crystal & symmetry & case & theory & result & experimental value \\
\hline
Zr3Pt4Sb4 & I-42m & - & vdW-DF3-opt1 & calculated E_gap 0.92 eV & - \\
La2AuO2 & I4/mmm & - & MACE-MPA-0 (machine-learned potential) & lowest Γ-point phonon frequency excluding acoustic modes (imaginary reported as negative) 46.05 cm^-1 & - \\
W4Nb3Mo & Cm & ε_biax = +1.5% in the (001) plane, all other strains zero & PET-MAD-S 1.6 (machine-learned potential) & elastic strain energy 9.659 meV/atom; direction-averaged in-plane stress σ_ip (positive for tension) 5.997 GPa & - \\
BeNaAgSiSe4 & I-4 & -0.8% uniaxial strain parallel to [110] & HSE06 & calculated minimum vertical band gap 2.698 eV & - \\
Ti2S2SeTe & P3m1 & lattice fixed to that of Zr2S2SeTe & rVV10 & calculated E_gap 0.00 eV & - \\
Ba2AgSi & R3m & - & LDA & calculated E_gap 0.00 eV & - \\
fluorite-type PtAl2 & Fm-3m & -2.4% uniaxial strain parallel to [001] & LDA & volume per atom 16.7 Å^3/atom & unstrained PtAl2 (Fm-3m): volume = 17.20 Å³/atom (diffraction) \\
CdZn2Te3 & P3m1 & - & PBEsol & lowest Γ-point phonon frequency excluding acoustic modes (imaginary reported as negative) 30.28 cm^-1 & - \\